Simulation summary

revPBE predicts that ScF3 (Pm-3m) has a cell volume per atom of 17.1 Å^3/atom. In experiments on it, the volume is 16.15 Å³/atom (300 K, diffraction).
DFT-LDA predicts that TaMoIrAg (Pmm2) has a density of states N(E) averaged over approximately E_F ± 0.2 eV of 0.742 states/eV per atom and a mean Fermi speed of 3.657 10⁵ m/s.
DFT (PBE) predicts that a two-dimensional crystal of Ge2SSe (remark: doubtful: it relaxed to a cell whose proportions differ from the given one's by over 8%) has an ionisation energy of 4.72 eV.
LAK gives a two-dimensional crystal of ScInSTe2 (+2% biaxial strain in its plane) an E(ε) − E(0) of 7.159 meV per atom and a mean normal membrane stress (tension positive) of 2.062 N/m.
DFT (PBE) predicts that In3GaAs4 (Cm) has a cell volume per atom of 28.1 Å^3/atom.
HSEsol gives ZrTi3O8 (P2) a calculated energy gap of 4.36 eV.
vdW-DF gives trigonal ZrWAg2S4 (zirconium tungsten silver sulfide) (P3m1, no. 156) (at 0.5 GPa) a cell volume per atom of 20.3 Å^3/atom.
r2SCAN meta-GGA gives MnIrB2P2 (P1) (remark: doubtful) a density of states N(E) averaged over approximately E_F ± 0.2 eV of 0.154 states/eV per atom.
CHGNet 0.3.0 (machine-learned potential) predicts that orthorhombic WSnO4 (tungsten tin oxide) (Pnna, no. 52) (-2.4% biaxial strain in the (010) plane) has a cell volume per atom of 13.9 Å^3/atom. In experiments on unstrained WSnO4 (Pnna), the volume is 13.65 Å³/atom (diffraction).
SevenNet-0 (machine-learned potential) gives cubic SrHfO3 (Pm-3m) (+0.8% uniaxial strain along [110]) an E(ε) − E(0) of 0.636 meV per atom and a tension-positive uniaxial stress of 1.798 GPa.
WC predicts that tetragonal Fe2CoNi intermetallic (P4/mmm, no. 123) (remark: doubtful: it includes the strain energy of another functional's geometry) has a formation energy of 0.04 eV/atom.
r2SCAN meta-GGA gives ZrHfInC (P-6m2) (on the lattice of ZrTiInC) a density of states N(E) averaged over approximately E_F ± 0.2 eV of 0.250 states/eV per atom.